Computed values

With HISS+SOC, we obtain for α-CuGaO2(10-10) (5.1 Å film) a calculated smallest direct gap of 1.349 eV. In experiments on bulk CuGaO2 (Pna21), the band gap is 1.47 eV (powder, diffuse reflectance absorption edge).